First-principles data

Compound & Space group & Case & Theory & Remark & Result & measured \\
\hline
monoclinic tellurium dioxide & C2, monoclinic & (100)-plane biaxial strain: +3%, cell clamped out of plane & GGA-PBEsol & doubtful: it relaxed to a cell whose proportions differ from the given one's by over 8%; without LO-TO splitting & highest optical phonon frequency at Γ 714 cm^-1 & TeO2 (P41212): highest zone-centre phonon 786 cm⁻¹ (at 85 K, by Raman scattering, on a single crystal) \\
rhombohedral Mg$_2$SeTe & R$\bar{3}$m, rhombohedral & - & GGA-PBEsol & - & bulk modulus B 56 GPa & - \\
cubic BiSnPd$_4$ & F$\bar{4}$3m, cubic & at the lattice parameters of Ag$_4$SnBi & r²SCAN & without LO-TO splitting & highest optical phonon frequency at Γ 190 cm^-1 & - \\
TaMo2Si2C5 & P3m1 & - & r²SCAN & - & cell volume per atom 12 Å³ per atom & - \\
rhombohedral AlSc$_6$N$_7$ & R$\bar{3}$, rhombohedral & - & PET-OMat-S (machine-learned potential) & without LO-TO splitting & highest optical phonon frequency at Γ 605 cm^-1 & - \\
BaSrPd2Ga2 & P-3m1 & - & HSE & without LO-TO splitting & highest optical phonon frequency at Γ 176 cm^-1 & - \\
Mg2CdBN3 & P63/mmc & - & r²SCAN & - & lowest q = 0 optical phonon frequency ν$_{opt}$ (minus sign if imaginary) 38.02 cm^-1 & - \\
tetragonal GaPt$_5$P & P4/mmm, tetragonal & ε_[110] = -4.5%, uniaxial & rev-vdW-DF2 & - & computed band gap E$_g$ 0.0 eV & - \\
AgAu5In2 & I4/mmm & - & PET-MAD-S 1.6 (machine-learned potential) & - & lowest q = 0 optical phonon frequency ν$_{opt}$ (minus sign if imaginary) 25.47 cm^-1 & - \\
10H-silicon carbide & P3m1, trigonal & ε_[0001] = +1%, uniaxial & Tersoff (force field) & - & cell volume per atom 10 Å³ per atom & unstrained SiC (P3m1): volume 10.34 Å³/atom (diffraction) \\
cubic InIrTaLi & F$\bar{4}$3m, cubic & at the lattice parameters of LiTaIrAl & LMBJ & - & computed band gap E$_g$ 1.0 eV & - \\
La4Hf3ZrGe4 & C2/m & - & HSE & - & cell volume per atom 25 Å³ per atom & - \\